DFT results

Within Boltzmann equation in r2SCAN, monoclinic La2AgSBr5 (Cm) (temperature: 300) is found to have an average κ_L (r2SCAN, 300 K) of 0.92 W/(m·K), a worst-direction phonon thermal conductivity k_ph at 300 K (Boltzmann transport, r2SCAN) of 0.35 W/(m·K), a max/min LTC anisotropy at 300 K (DFT-r2SCAN + BTE) of 3.98, a r2SCAN BTE mode-averaged phonon linewidth normalized by frequency at 300 K of 4.6 % and a coherence fraction κ_C/(κ_P + κ_C) at 300 K from r2SCAN BTE calculations of 15 %.
Within Boltzmann equation in r2SCAN, layered LiRhO2 (temperature: 300) is found to have an average κ_L (r2SCAN, 300 K) of 6.4 W/(m·K), a worst-direction phonon thermal conductivity k_ph at 300 K (Boltzmann transport, r2SCAN) of 2.86 W/(m·K), a max/min LTC anisotropy at 300 K (DFT-r2SCAN + BTE) of 2.86, a r2SCAN BTE mode-averaged phonon linewidth normalized by frequency at 300 K of 6.3 % and a coherence fraction κ_C/(κ_P + κ_C) at 300 K from r2SCAN BTE calculations of 5 %.
Nd2Zr2O7 (Fd-3m) (temperature: 300) was studied in Boltzmann equation in r2SCAN, where its average κ_L (r2SCAN, 300 K) equals 1.62 W/(m·K), its worst-direction phonon thermal conductivity k_ph at 300 K (Boltzmann transport, r2SCAN) equals 1.62 W/(m·K), its max/min LTC anisotropy at 300 K (DFT-r2SCAN + BTE) equals 1.00, its average frequency-normalised phonon broadening at 300 K at the r2SCAN level equals 7.5 % and its coherence fraction κ_C/(κ_P + κ_C) at 300 K from r2SCAN BTE calculations equals 36 %. In the lab, it shows a thermal conductivity of 1.6 W/(m K).
tetragonal La2O2Te (I4/mmm) (temperature: 300) was studied in Boltzmann equation in r2SCAN, where its average κ_L (r2SCAN, 300 K) equals 7.7 W/(m·K).
orthorhombic CaHgSn2O6 (Pmn2_1) (temperature: 300) was studied in Boltzmann equation in r2SCAN, where its average κ_L (r2SCAN, 300 K) equals 2.71 W/(m·K).
monoclinic Rb2LiPS4 (C2/c) (temperature: 300) was studied in Boltzmann equation in r2SCAN, where its average κ_L (r2SCAN, 300 K) equals 0.59 W/(m·K), its worst-direction phonon thermal conductivity k_ph at 300 K (Boltzmann transport, r2SCAN) equals 0.45 W/(m·K), its max/min LTC anisotropy at 300 K (DFT-r2SCAN + BTE) equals 1.59, its r2SCAN BTE mode-averaged phonon linewidth normalized by frequency at 300 K equals 5.3 % and its coherence fraction κ_C/(κ_P + κ_C) at 300 K from r2SCAN BTE calculations equals 25 %.
rocksalt LuN (temperature: 300) was studied in Boltzmann equation in r2SCAN, where its average κ_L (r2SCAN, 300 K) equals 31.4 W/(m·K), its worst-direction phonon thermal conductivity k_ph at 300 K (Boltzmann transport, r2SCAN) equals 31.38 W/(m·K), its max/min LTC anisotropy at 300 K (DFT-r2SCAN + BTE) equals 1.00, its r2SCAN BTE mode-averaged phonon linewidth normalized by frequency at 300 K equals 1.3 % and its coherence fraction κ_C/(κ_P + κ_C) at 300 K from r2SCAN BTE calculations equals 1 %.
orthorhombic CsScHf2O6 (Imm2) (temperature: 300) was studied in Boltzmann equation in r2SCAN, where its average κ_L (r2SCAN, 300 K) equals 3.91 W/(m·K), its worst-direction phonon thermal conductivity k_ph at 300 K (Boltzmann transport, r2SCAN) equals 0.65 W/(m·K), its max/min LTC anisotropy at 300 K (DFT-r2SCAN + BTE) equals 8.80, its r2SCAN BTE mode-averaged phonon linewidth normalized by frequency at 300 K equals 1.8 % and its coherence fraction κ_C/(κ_P + κ_C) at 300 K from r2SCAN BTE calculations equals 7 %.
Within Boltzmann equation in r2SCAN, CsSrBiO3 (P3) (temperature: 300) is found to have an average κ_L (r2SCAN, 300 K) of 1.47 W/(m·K), a worst-direction phonon thermal conductivity k_ph at 300 K (Boltzmann transport, r2SCAN) of 0.73 W/(m·K), a max/min LTC anisotropy at 300 K (DFT-r2SCAN + BTE) of 2.54, a r2SCAN BTE mode-averaged phonon linewidth normalized by frequency at 300 K of 4.0 % and a coherence fraction κ_C/(κ_P + κ_C) at 300 K from r2SCAN BTE calculations of 13 %.
Within Boltzmann equation in r2SCAN, trigonal Sm3Ga5SnO14 (P3) (temperature: 300) is found to have an average κ_L (r2SCAN, 300 K) of 1.59 W/(m·K), a worst-direction phonon thermal conductivity k_ph at 300 K (Boltzmann transport, r2SCAN) of 1.37 W/(m·K), a max/min LTC anisotropy at 300 K (DFT-r2SCAN + BTE) of 1.48, an average frequency-normalised phonon broadening at 300 K at the r2SCAN level of 3.2 % and a coherence fraction κ_C/(κ_P + κ_C) at 300 K from r2SCAN BTE calculations of 34 %.
ZrO2 (Pca21) (temperature: 300) was studied in Boltzmann equation in r2SCAN, where its average κ_L (r2SCAN, 300 K) equals 9 W/(m·K). When ZrO2 (cubic, Fm-3m) is measured, the thermal conductivity is 2 W/(m K) (ceramic).
Within Boltzmann equation in r2SCAN, YLF (LiYF4) is found to have an average κ_L (r2SCAN, 300 K) of 5.69 W/(m·K). In the lab, LiYF4 (I41/a) shows a thermal conductivity of 6.3 W/(m K) (scheelite).
Within Boltzmann equation in r2SCAN, CuGaGe2P4 (I-4) (temperature: 300) is found to have an average κ_L (r2SCAN, 300 K) of 50.4 W/(m·K).
trigonal LiLuMgN2 (P3m1) (temperature: 300) was studied in Boltzmann equation in r2SCAN, where its average κ_L (r2SCAN, 300 K) equals 11.1 W/(m·K), its worst-direction phonon thermal conductivity k_ph at 300 K (Boltzmann transport, r2SCAN) equals 7.65 W/(m·K), its max/min LTC anisotropy at 300 K (DFT-r2SCAN + BTE) equals 1.67, its r2SCAN BTE mode-averaged phonon linewidth normalized by frequency at 300 K equals 1.7 % and its coherence fraction κ_C/(κ_P + κ_C) at 300 K from r2SCAN BTE calculations equals 2 %.
tetragonal TaBO4 (I4_1/amd) (temperature: 300) was studied in Boltzmann equation in r2SCAN, where its average κ_L (r2SCAN, 300 K) equals 46.1 W/(m·K), its worst-direction phonon thermal conductivity k_ph at 300 K (Boltzmann transport, r2SCAN) equals 43.19 W/(m·K), its max/min LTC anisotropy at 300 K (DFT-r2SCAN + BTE) equals 1.20, its r2SCAN BTE mode-averaged phonon linewidth normalized by frequency at 300 K equals 0.6 % and its coherence fraction κ_C/(κ_P + κ_C) at 300 K from r2SCAN BTE calculations equals 1 %.
monoclinic CaGaF5 (C2/c) (temperature: 300) was studied in Boltzmann equation in r2SCAN, where its average κ_L (r2SCAN, 300 K) equals 2.71 W/(m·K).
Within Boltzmann equation in r2SCAN, Föppl-structure Li2O2 (temperature: 300) is found to have an average κ_L (r2SCAN, 300 K) of 6.74 W/(m·K), a worst-direction phonon thermal conductivity k_ph at 300 K (Boltzmann transport, r2SCAN) of 5.65 W/(m·K), a max/min LTC anisotropy at 300 K (DFT-r2SCAN + BTE) of 1.29, an average frequency-normalised phonon broadening at 300 K at the r2SCAN level of 4.0 % and a coherence fraction κ_C/(κ_P + κ_C) at 300 K from r2SCAN BTE calculations of 8 %.
Within Boltzmann equation in r2SCAN, tetragonal Th2N2Te (I4/mmm) (temperature: 300) is found to have an average κ_L (r2SCAN, 300 K) of 10.6 W/(m·K).
hexagonal CaTa4O11 (P6_322) (temperature: 300) was studied in Boltzmann equation in r2SCAN, where its average κ_L (r2SCAN, 300 K) equals 2.5 W/(m·K), its worst-direction phonon thermal conductivity k_ph at 300 K (Boltzmann transport, r2SCAN) equals 2.04 W/(m·K), its max/min LTC anisotropy at 300 K (DFT-r2SCAN + BTE) equals 1.60, its r2SCAN BTE mode-averaged phonon linewidth normalized by frequency at 300 K equals 3.2 % and its coherence fraction κ_C/(κ_P + κ_C) at 300 K from r2SCAN BTE calculations equals 26 %.
Within Boltzmann equation in r2SCAN, H-LaBO3 (temperature: 300) is found to have an average κ_L (r2SCAN, 300 K) of 2.48 W/(m·K).
tetragonal AlTaO4 (I4_1md) (temperature: 300) was studied in Boltzmann equation in r2SCAN, where its average κ_L (r2SCAN, 300 K) equals 10.9 W/(m·K), its worst-direction phonon thermal conductivity k_ph at 300 K (Boltzmann transport, r2SCAN) equals 10.29 W/(m·K), its max/min LTC anisotropy at 300 K (DFT-r2SCAN + BTE) equals 1.09, its r2SCAN BTE mode-averaged phonon linewidth normalized by frequency at 300 K equals 1.9 % and its coherence fraction κ_C/(κ_P + κ_C) at 300 K from r2SCAN BTE calculations equals 4 %. Measurements on AlTaO4 (C2/m) find a thermal conductivity of 3.9 W/(m K) (polycrystal, 94.5% dense, 298 K, laser flash with DSC heat capacity).
Within Boltzmann equation in r2SCAN, FrAcHf2O6 (Pmn21) (temperature: 300) is found to have an average κ_L (r2SCAN, 300 K) of 1.58 W/(m·K), a worst-direction phonon thermal conductivity k_ph at 300 K (Boltzmann transport, r2SCAN) of 1.52 W/(m·K), a max/min LTC anisotropy at 300 K (DFT-r2SCAN + BTE) of 1.10, a r2SCAN BTE mode-averaged phonon linewidth normalized by frequency at 300 K of 5.5 % and a coherence fraction κ_C/(κ_P + κ_C) at 300 K from r2SCAN BTE calculations of 29 %.
Within Boltzmann equation in r2SCAN, monoclinic FrAl3O5 (C2/c) (temperature: 300) is found to have an average κ_L (r2SCAN, 300 K) of 1.62 W/(m·K), a worst-direction phonon thermal conductivity k_ph at 300 K (Boltzmann transport, r2SCAN) of 0.96 W/(m·K), a max/min LTC anisotropy at 300 K (DFT-r2SCAN + BTE) of 2.45, a r2SCAN BTE mode-averaged phonon linewidth normalized by frequency at 300 K of 2.7 % and a coherence fraction κ_C/(κ_P + κ_C) at 300 K from r2SCAN BTE calculations of 24 %.
Within Boltzmann equation in r2SCAN, β-MgH2 (Pa-3) (temperature: 300) is found to have an average κ_L (r2SCAN, 300 K) of 11.7 W/(m·K), a worst-direction phonon thermal conductivity k_ph at 300 K (Boltzmann transport, r2SCAN) of 11.72 W/(m·K), a max/min LTC anisotropy at 300 K (DFT-r2SCAN + BTE) of 1.00, a r2SCAN BTE mode-averaged phonon linewidth normalized by frequency at 300 K of 1.9 % and a coherence fraction κ_C/(κ_P + κ_C) at 300 K from r2SCAN BTE calculations of 3 %.
PtSiS (Pbca) was studied in Boltzmann equation in r2SCAN, where its average κ_L (r2SCAN, 300 K) equals 25.4 W/(m·K), its max/min LTC anisotropy at 300 K (DFT-r2SCAN + BTE) equals 1.85 and its worst-direction phonon thermal conductivity k_ph at 300 K (Boltzmann transport, r2SCAN) equals 16.50 W/(m·K).
CuZn2GaS4 (I-4) (temperature: 300) was studied in Boltzmann equation in r2SCAN, where its average κ_L (r2SCAN, 300 K) equals 16.2 W/(m·K).
hexagonal GaRhO3 (P6_3/mmc) (temperature: 300) was studied in Boltzmann equation in r2SCAN, where its average κ_L (r2SCAN, 300 K) equals 65.1 W/(m·K), its worst-direction phonon thermal conductivity k_ph at 300 K (Boltzmann transport, r2SCAN) equals 32.47 W/(m·K), its max/min LTC anisotropy at 300 K (DFT-r2SCAN + BTE) equals 2.51, its r2SCAN BTE mode-averaged phonon linewidth normalized by frequency at 300 K equals 0.5 % and its coherence fraction κ_C/(κ_P + κ_C) at 300 K from r2SCAN BTE calculations equals 0.0 %.
NaMg4V3O12 (I-42d) (temperature: 300) was studied in Boltzmann equation in r2SCAN, where its average κ_L (r2SCAN, 300 K) equals 4.82 W/(m·K), its worst-direction phonon thermal conductivity k_ph at 300 K (Boltzmann transport, r2SCAN) equals 3.72 W/(m·K), its max/min LTC anisotropy at 300 K (DFT-r2SCAN + BTE) equals 1.44, its r2SCAN BTE mode-averaged phonon linewidth normalized by frequency at 300 K equals 1.8 % and its coherence fraction κ_C/(κ_P + κ_C) at 300 K from r2SCAN BTE calculations equals 17 %.
CuZn3RhO5 (P3m1) (temperature: 300) was studied in Boltzmann equation in r2SCAN, where its average κ_L (r2SCAN, 300 K) equals 23.9 W/(m·K), its worst-direction phonon thermal conductivity k_ph at 300 K (Boltzmann transport, r2SCAN) equals 10.28 W/(m·K), its max/min LTC anisotropy at 300 K (DFT-r2SCAN + BTE) equals 2.99, its r2SCAN BTE mode-averaged phonon linewidth normalized by frequency at 300 K equals 0.7 % and its coherence fraction κ_C/(κ_P + κ_C) at 300 K from r2SCAN BTE calculations equals 1 %.
Within Boltzmann equation in r2SCAN, rhombohedral GaF3 is found to have an average κ_L (r2SCAN, 300 K) of 11.71 W/(m·K).
Within Boltzmann equation in r2SCAN, orthorhombic Mg2TiO4 (Pnma) (temperature: 300) is found to have an average κ_L (r2SCAN, 300 K) of 5 W/(m·K), a worst-direction phonon thermal conductivity k_ph at 300 K (Boltzmann transport, r2SCAN) of 3.30 W/(m·K), a max/min LTC anisotropy at 300 K (DFT-r2SCAN + BTE) of 1.82, a r2SCAN BTE mode-averaged phonon linewidth normalized by frequency at 300 K of 2.4 % and a coherence fraction κ_C/(κ_P + κ_C) at 300 K from r2SCAN BTE calculations of 13 %.
orthorhombic Hg2GeS4 (Pmn2_1) was studied in Boltzmann equation in r2SCAN, where its average κ_L (r2SCAN, 300 K) equals 0.58 W/(m·K).